Crystal  Symmetry  Case  Method  Result  experimental value
ordered W<sub>0.5</sub>Mo<sub>0.5</sub>SeS  P-6m2  -  HSE06+D3  calculated band-gap energy 0.95 eV  W0.5Mo0.5SeS (alloy, P63/mmc): optical gap 1.74 eV (nanostructure, UV-Vis absorbance)
CsNbN2  Fd-3m  temperature: 300  self-consistent phonons (a learned potential corrected by PBEsol, on DFT's structure as the potential relaxed it when warm)  minimum static SCPH frequency in the superlattice at room temperature with a PBEsol-corrected potential -62 cm⁻¹; static-limit frequency of the softest cell-doubling zone-boundary mode at room temperature from SCPH with a PBEsol-corrected interatomic potential -56 cm⁻¹; static SCPH frequency of the lowest Γ-point optical mode at room temperature with a PBEsol-corrected potential -62 cm⁻¹; anharmonicity metric σ<sub>A</sub> (SCPH, T = 300 K, relaxed with an MLFF corrected to the PBEsol level) 0.33; SCPH phonon stabilisation temperature with an interatomic potential corrected to PBEsol 780 K  -
TiVB<sub>4</sub>  P6/mmm  -  DFT (r2SCAN)  ΔE<sub>f</sub> -0.94 eV atom⁻¹  -
Ga<sub>2</sub>AlN<sub>3</sub>  Pmn2<sub>1</sub>  -  a calculation of effective masses (r²SCAN on HSE06's structure, without spin-orbit coupling)  smallest principal effective mass of holes 0.32 mₑ; m<sub>h</sub>* along the heaviest direction 23.42 mₑ; energy separation to the next band at the valence band maximum 0.43 eV; minimum interband spacing to the next-higher band over near-edge electron states 0.81 eV; smallest energy separation to the next band among states near the valence band maximum 0.12 eV  -
URh6Si4  P-6m2  -  time-dependent LDA  main EELS peak energy (TDDFT) 25.2 eV  -
BiInS<sub>3</sub>  R3m  -  r²SCAN, averaged at 300 K  direction-averaged hole mass 1.14 mₑ  -
ScGaAl<sub>2</sub>  P4/mmm  wavelength: 633, thickness: 10  DFT-PBE  lowest plasma energy E<sub>p</sub> over electric-field directions 5.82 eV; reflectance at 633 nm 67 %; −ε<sub>1</sub>/ε<sub>2</sub> at 633 nm 0.00; perceptual lightness L* 87; CIELAB red–green component -3; yellowness (b*) 3  -
LiSrN  R3m  -  r²SCAN+rVV10  total magnetic moment per atom 0.00 μB per atom  -
CsVWO<sub>6</sub>  Fddd  -  DFT (r2SCAN)  calculated direct band gap 3.24 eV  -
NaBeBO<sub>3</sub>  Cc  -  r²SCAN+rVV10  density 2.07 g/cm³; E<sub>hull</sub> (compound itself excluded from the hull) 152 meV/atom; cohesion energy 5.82 eV atom⁻¹  -
Na<sub>3</sub>PS<sub>4</sub>  I-43m  -  a fit to the RPA's screening (on r²SCAN's bands)  inverse screening length 1.21 Å⁻¹  -
CaAuZn<sub>2</sub>P<sub>2</sub>  P6<sub>3</sub>/mmc  wavelength: 633, thickness: 10  PBEsol, from the optical spectrum  ω<sub>p</sub>,intra 2.93 eV  -